Computed values

When dimolybdenum trisulfide [No. 11] is calculated with r²SCAN+rVV10, the net spin moment is 0.03 μB/atom.

We ran RPBE on TaMn₂ [No. 194] (remark: in its own antiferromagnetic order) and found that its net spin moment is 0.00 μB/atom.

We ran RPBE on chalcopyrite AgFeSe₂ (remark: in its own antiferromagnetic order) and found that its net spin moment is 0.00 μB/atom.

We ran r²SCAN+D3 on MnPd [No. 221] (remark: in its own antiferromagnetic order) and found that its net spin moment is 0.00 μB/atom.

When A15 trivanadium silicide [No. 223] is calculated with MS2, the net spin moment is 0.16 μB/atom.

When LiFePO4 (Pnma) is measured, the saturation moment per atom is 0.6286 μB (orthorhombic olivine, single crystal, in a saturating field, 5 K, pulsed-field magnetization). When triphylite (lithium ferrophosphate) is calculated with RPBE (remark: in its own antiferromagnetic order), the net spin moment is 0.00 μB/atom.

When gadolinium orthoaluminate perovskite [No. 62] is calculated with vdW-DF2 (remark: in its own antiferromagnetic order), the net spin moment is 0.00 μB/atom.

When lacunar spinel GaNb₄S₈ is calculated with r²SCAN-L, the net spin moment is 0.04 μB/atom.

When jamesonite Pb₄FeSb₆S₁₄ is calculated with r²SCAN+rVV10 (remark: in its own antiferromagnetic order), the net spin moment is 0.00 μB/atom.

When LaNi₁₂B₆ [No. 36] is calculated with HSEsol, the net spin moment is 0.02 μB/atom.

When GdMnO3 [Pnma] is calculated with rVV10 (remark: in its own antiferromagnetic order), the net spin moment is 0.00 μB/atom.

When ilmenite-type cobalt metatitanate is calculated with rVV10 (remark: in its own antiferromagnetic order), the net spin moment is 0.00 μB/atom.

We ran optB86b-vdW on LuCo3 [R-3m] and found that its net spin moment is 0.90 μB/atom.

We ran vdW-DF2 on beta-pyrochlore RbOs₂O₆ and found that its net spin moment is 0.00 μB/atom.

When CuAu-I-type platinum manganese is calculated with HSE06 (remark: in its own antiferromagnetic order), the net spin moment is 0.00 μB/atom.

We ran optB88-vdW on chromium monosulfide [No. 15] (remark: in its own antiferromagnetic order) and found that its net spin moment is 0.00 μB/atom.